Calculated properties

| Formula | Space group | System | Theory | Remark | Result | measured |
|---|---|---|---|---|---|---|
| GeSiS2Se2 | C2 | +0.5% uniaxial strain along [001] | DFT-PBEsol | - | V/N 24.7 A^3/atom | - |
| α-InCuSe2 | - | - | PBE+D3(BJ) | - | calculated band gap 0.00 eV | band gap = 1.02 eV (chalcopyrite, approximate) |
| orthorhombic ordered W0.75Mo0.25SeTe | Pmm2 | uniaxial strain ε = +1% along [001] | PBE0@PBE | - | calculated band gap 1.73 eV | - |
| GaScO3 | R32 | - | DFT (LDA) | doubtful | m_h* (harmonic average over directions) 1.387 mₑ | - |
| ZrRu2Nb2N5 | Imm2 | at 5 GPa | MACE-MPA-0 (machine-learned potential) | - | V/N 10.7 A^3/atom | - |
| orthorhombic ordered HfGa0.75Al0.25 | Pmmm | - | WC | - | calculated band gap 0.00 eV | - |
| trigonal MoSnS4 | P3m1 | at the lattice parameters of SnMoSe4 | vdW-DF | doubtful | density of electronic states g(E) within roughly 0.2 eV on either side of the Fermi level 0.679 states/eV per atom | - |
| tetragonal InSc2YN4 | I4/mmm | - | DFT-PBEsol | - | elastic stiffness coefficient c33 339.7 GPa; elastic stiffness coefficient c44 126.2 GPa; ν (Hill average) 0.235; longitudinal wave speed c_L in a polycrystal 7.752 km/s; transverse elastic wave velocity in the polycrystal 4.562 km/s; Debye temperature derived from elastic moduli 650.6 K | - |
| monoclinic ordered Ge1.5Sn1.5N4 | Pm | uniaxial strain ε = -2% along [001] | DFT-PBE | - | lattice constant a 8.513 Å; b 3.287 Å; c-axis length 8.369 Å; crystallographic density D_x 5.527 g/cm3; average nearest-neighbour interatomic distance 1.912 Å; minimum distance from N to its nearest neighbors 1.849 Å | - |
| 2H-SiC | P63mc | -1.5% isotropic strain within the (0001) plane | LAK | - | V/N 10.1 A^3/atom | unstrained SiC (P63mc): volume = 10.34 Å³/atom (diffraction) |
| orthorhombic CrInSrO4 | Pnma | - | PBE+U | - | lattice constant a 7.679 Å; b 5.858 Å; c-axis length 10.12 Å | - |
| trigonal Na2SeO3 | P321 | +2.25% isotropic strain within the (0001) plane | DFT-PBEsol | - | m_e* 1.15 mₑ | - |
| monoclinic NbScO4 | P21 | - | DFT-HSE06 | - | calculated smallest direct gap 4.204 eV | NbScO4 (monoclinic wolframite-type, P2/c): band gap = 4.8 eV (powder, UV-vis diffuse reflectance) |
| orthorhombic VNbO4 | Cmmm | - | DFT-PBEsol | not the ground state | maximum atom-resolved spin moment 1.073 μ_B | - |
| trigonal AlCuAg2 | P3m1 | at 5 gigapascals | DFT-PBE | - | V/N 15.2 A^3/atom | - |
| orthorhombic ordered W0.5Mo0.5Si2 | Cmme | - | DFT-PBEsol | - | density of electronic states g(E) within roughly 0.4 eV on either side of the Fermi level 0.115 states/eV per atom | - |
| orthorhombic Hf2Ti3C2N3 | Imm2 | -1% isotropic strain within the (001) plane | DFT-r2SCAN | - | V/N 10.6 A^3/atom | - |
| trigonal Ti4CN3 | P-3m1 | - | MACE-MPA-0 (machine-learned potential) | without LO-TO splitting | highest phonon wavenumber at q = 0 (without LO–TO splitting) 630 cm-1 | - |
| hexagonal CuTi | P-6m2 | - | SCAN | doubtful: it includes the strain energy of another functional's geometry | formation energy per atom 0.12 eV per atom | CuTi (P4/nmm): formation enthalpy = -19.2 kJ/mol, or -0.0995 eV/atom (powder, high-temperature calorimetry) |
| CrSb2 | Pnnm | - | revPBE | - | calculated band gap 0.00 eV | band gap = 0.1 eV (single crystal, activated resistivity) |
| Ruddlesden-Popper ZrBa2O4 | - | - | DFT-PBE | - | lowest optical phonon frequency at Γ (imaginary shown as negative) 78.37 cm-1; average high-frequency dielectric constant 4.486 | - |
| tetragonal ordered GeS0.5Se0.5 | P4/nmm | - | PET-MAD-S 1.6 (machine-learned potential) | - | formation energy per atom -0.17 eV per atom | - |
| trigonal MoRu5 | P-3m1 | - | DFT-PBE | - | V/N 14.1 A^3/atom | - |
| orthorhombic ordered Sn0.5Ge0.5O2 | Pnc2 | - | DFT-PBEsol | - | lowest optical phonon frequency at Γ (imaginary shown as negative) 150.4 cm-1; average high-frequency dielectric constant 4.788; mean long-wavelength refractive index 2.188 | - |